[r2SCAN] BaSrTe2 in R3m: average electron effective mass = 0.52 mₑ
[r2SCAN] Ca2O7V2 in P-1, +3% uniaxial deformation along [010]: total (electronic + ionic) dielectric constant = 13.9
[MS1] LaAlTa2O8 in Cmmm: formation enthalpy = -3.01 eV atom⁻¹
[PBEsol] Ge3LaSi2 in Imm2: bulk elastic modulus = 82 GPa
[PBEsol] C4Hf2TaW in Cmmm: calculated E_gap = 0.00 eV
[SevenNet-0 (machine-learned potential)] AlBa2Si in Amm2 (remark: without LO-TO splitting): ω_max(Γ) = 254 cm⁻¹
[HSE06+D3(BJ)] Mo3S7SnTe in P3m1, -0.5% uniaxial deformation along [1-100]: V/N = 18.4 Å³ per atom
[DD-r²SCANH] Al3GaN8Sc4 in R3m: calculated direct band gap = 2.287 eV
[r²SCAN-L] Ca2MgO4V in Cmmm (remark: not the ground state; doubtful): hole effective mass mh* harmonically averaged over directions = 4.368 mₑ
[rSCAN] CuMg3Si2Y3 in P-62m: calculated E_gap = 0.00 eV
[r²SCAN-L] C2Ca-III in C2/m: V/N = 15.9 Å³ per atom; vs expt.: C2Ca (P-1): volume 16.32 Å³/atom (diffraction)
[r2SCAN] delafossite AlCuO2 in R-3m (remark: without LO-TO splitting): ω_max(Γ) = 778 cm⁻¹; vs expt.: highest zone-centre phonon 767 cm⁻¹ (delafossite, powder, Raman spectroscopy)
[r2SCAN] BrCd2Cl5Li2 in P1: calculated E_gap = 3.54 eV
[r2SCAN] Al2GaN4Sc in P4mm, under 6 GPa pressure: lattice parameter a = 2.983 Å, unit-cell parameter c = 8.303 Å, ρ_calc = 5.050 g/cm^3, average nearest-neighbor distance ⟨dNN⟩ = 1.995 Å, shortest Al–neighbor distance in the first coordination shell = 1.930 Å, longest center-to-vertex distance in the Al coordination polyhedron = 2.110 Å
[SevenNet-l3i5 (machine-learned potential)] Heusler AlCo2Ti in Fm-3m, +2% uniaxial deformation along [110]: minimum optical phonon frequency ω_min at the Γ point (imaginary modes negative) = 142.9 cm⁻¹
[LDA] Mg3O4Zn in Pmmm: calculated E_gap = 2.97 eV
[r²SCAN+SOC] Cu2Si in P4/nmm, constrained to the Ni2Si lattice: calculated E_gap = 0.00 eV
[PBEsol] zircon-type O4ScV: bulk elastic modulus = 161 GPa; vs expt.: bulk modulus 178 GPa (zircon, 300 K, high-pressure powder XRD)
[HSE06] NaCuGaBO4 in I-4 (remark: without LO-TO splitting): ω_max(Γ) = 895 cm⁻¹
[PBEsol] MgYSiGe2 in P3m1 (remark: doubtful): ωp ∥ c = 1.233 eV, ρλ product along [001] = 204.8 10⁻¹⁶ Ω m²
[HSE06] CuGeNO in Pmmn: V/N = 10.3 Å³ per atom
[WC] SrCu2Ga3 in P6/mmm, on the lattice of SrPd2Ga3: electronic density of states near the Fermi level (within about 0.2 eV) = 0.312 states/eV per atom
[optB86b-vdW] AgAlMnTe3 in P1: total magnetic moment per atom = 0.00 μB/atom
[HSE06] HfRhNiSn in F-43m: calculated E_gap = 0.00 eV
[sX-LDA] Mg2Si in Fm-3m, -1% biaxial strain in the (111) plane: calculated direct band gap = 2.058 eV; vs expt.: unstrained Mg2Si (fluorite, Fm-3m): smallest direct gap 2.1 eV (Γ15 to Γ1 transition, from optical spectra)
[DD-r²SCANH] CaGe2Se4Sr in P2/m, +2.4% (001) biaxial strain: calculated direct band gap = 2.009 eV
[LAK] H8Hf3Zr in I4/mmm (remark: doubtful: it includes the strain energy of another functional's geometry): formation enthalpy = -0.51 eV atom⁻¹
[r2SCAN] Ta2V5 in I4/mmm (remark: without LO-TO splitting): ω_max(Γ) = 272 cm⁻¹
[MACE-MPA-0 (machine-learned potential)] Ca4Cs2KRbSb4 in I4mm, -1.5% uniaxial deformation along [100]: V/N = 40.8 Å³ per atom
[BEEF-vdW] MgLaZn in P-62m: formation enthalpy = -0.28 eV atom⁻¹
[PBEsol] AlAs4B2Ga in Amm2 (remark: doubtful): average electronic part of the relative permittivity = 12.52, n∞ (orientational average) = 3.539
[r2SCAN] Mg2SeTe in I-42d (remark: without LO-TO splitting): ω_max(Γ) = 305 cm⁻¹